Calculated properties

formula; space group; case; theory; remark; result; experimental value
TiNbN₂; C2/m; +1.6% uniaxial deformation along [100]; r²SCAN; -; density of states within about 0.4 eV of the Fermi level 0.408 states/eV per atom; -
ordered Ta₀.₂₅Nb₀.₇₅N; R3̄m; at a pressure of 1.5 GPa; LDA; -; computed band gap 0.0 eV; -
selenium; Pm3̄m; -; r2SCAN+D3(BJ); -; volume 22 Å³ per atom; Se (P21/c): volume = 29.81 Å³/atom (299 K, diffraction)
Ag₂PbGeO₄; P3̄m1; at a pressure of 6 GPa; LDA; -; volume 14 Å³ per atom; -
ordered Ge₀.₂₅Si₀.₇₅C; Pmm2; -; GGA-PBEsol; -; computed smallest direct gap 1.369 eV; -
InGa2PBi2; I-4m2; -; MACE-MPA-0 (machine-learned potential); doubtful: it relaxed to a cell whose proportions differ from the given one's by over 8%; energy of formation 0.0 eV per atom; -
Al₃P₂As; P3m1; -; GGA-PBEsol; -; mean electron mass 0.32 electron masses; -
ordered Al₀.₇₅In₀.₂₅N; P4̄3m; -; PBE0; -; computed smallest direct gap 4.339 eV; -
ordered Sr₀.₅Ca₀.₅ZrO₃; P4/mmm; -; r²SCAN; -; "lattice constant a 4.130 Å; lattice constant c 8.258 Å; density 4.788 g/cm³; mean distance to the nearest neighbour 2.230 Å"; -
ordered TaAs₀.₅P₀.₅; Imm2; +1.5% uniaxial deformation along [100]; GGA-PBE; -; computed band gap 0.0 eV; -
CaMgCo₂Al₈; Cmmm; biaxial ε∥ = +2%, (001) plane; GGA-PBE; -; "lattice constant a 8.102 Å; lattice constant b 14.49 Å; lattice constant c 3.713 Å; density 3.033 g/cm³; mean distance to the nearest neighbour 2.542 Å; shortest distance from Co to its first shell of neighbours 2.318 Å"; -
InAuSb₂; P3m1; -; PET-MAD-S 1.6 (machine-learned potential); -; lowest optical phonon at the zone centre (negative if imaginary) 30.99 cm⁻¹; -
YScAlN₃; Imm2; -; PET-OMAD-S (machine-learned potential); -; lowest optical phonon at the zone centre (negative if imaginary) -213.8 cm⁻¹; -
WCr₃N₄; P6̄m2; -; MACE-MPA-0 (machine-learned potential); -; "shear modulus (Hill average) 132.6 GPa; Young's modulus (Hill average) 343.6 GPa; elastic constant C11 459.9 GPa; elastic constant C12 190.6 GPa; elastic constant C13 178.0 GPa; elastic constant C33 505.4 GPa"; -
CuBiF₄; R3̄m; -; MS2; doubtful; hole mass (harmonic mean over directions) 6.232 m_e; -
Ge₃S₂Se; I4/mmm; -; GGA-PBE; -; "density 4.758 g/cm³; mean distance to the nearest neighbour 2.693 Å; lattice constant a 3.903 Å; lattice constant c 16.54 Å; mean distance from the Ge site to its 6 nearest neighbours 2.759 Å"; -
C14 HfAl₂; -; biaxial ε∥ = +2%, (0001) plane; AM05; doubtful: the average over energy may be far from the value at the Fermi level itself, and can even change the other way; density of states within about 0.4 eV of the Fermi level 0.398 states/eV per atom; -
ordered MnVGe₀.₅Si₀.₅; P4mm; -; SevenNet-l3i5 (machine-learned potential); "not the ground state; without LO-TO splitting"; top optical phonon 437 cm⁻¹; -
ZrTa₂; I4/mmm; -3% uniaxial deformation along [001]; EAM (force field); -; "energy relative to the unstrained cell 6.531 meV/atom; uniaxial stress, positive in tension -3.551 GPa"; -
ordered Cd₀.₅Zn₀.₅O; P3m1; (0001) in-plane biaxial strain of -1.5%, no out-of-plane cell relaxation; PBE+D3(BJ); -; "energy relative to the unstrained cell 5.272 meV/atom; mean in-plane stress, positive in tension -3.521 GPa"; -
PtCu₄; R3̄m; biaxial ε∥ = +1.5%, (0001) plane; GGA-PBEsol; -; volume 13 Å³ per atom; -
Ge₂In₂O₅; P3̄m1; -; rVV10; -; energy of formation -1.2 eV per atom; -
A7 antimony; -; biaxial ε∥ = -2%, (0001) plane; SevenNet-0 (machine-learned potential); -; volume 32 Å³ per atom; unstrained Sb (R-3m): volume = 30.20 Å³/atom (diffraction)
Ag₃Cu₂NiSn₂; R3m; -; LDA; -; density of states within about 0.2 eV of the Fermi level 0.358 states/eV per atom; -
RuNi3Ge2Si2; Pm; -3% biaxial strain in the (001) plane, other dimensions held; GGA-PBEsol; -; "density of states within about 0.2 eV of the Fermi level 0.223 states/eV per atom; energy relative to the unstrained cell 33.37 meV/atom; mean in-plane stress, positive in tension -14.80 GPa"; -
Pd2InSb; Pmn21; -; r²SCAN; -; density of states within about 0.2 eV of the Fermi level 0.264 states/eV per atom; -
TiTaO₄; Cmmm; fixed TiVO₄ cell; GGA-PBEsol; -; density of states within about 0.2 eV of the Fermi level 0.537 states/eV per atom; -
Lu₂CrAl₈; P4/mmm; -; GGA-PBE; -; largest spin moment on one atom 2.090 μB; -
wurtzite Si₀.₅Ge₀.₅; -; -; r²SCAN; -; "lattice constant a 3.903 Å; lattice constant c 6.452 Å; density 3.929 g/cm³; mean distance to the nearest neighbour 2.396 Å"; -
Sn₂SiGe₃; Imm2; biaxial ε∥ = +0.5%, (001) plane; GGA-PBEsol; -; volume 26 Å³ per atom; -
ordered Zr₀.₂₅Ti₀.₇₅Si; Pm; -; PBE+rVV10L; -; density of states within about 0.2 eV of the Fermi level 0.312 states/eV per atom; -
Ag₂VNbO₆; R3; fixed Ag₂TaNbO₆ cell; PBE0; -; computed band gap 3.7 eV; -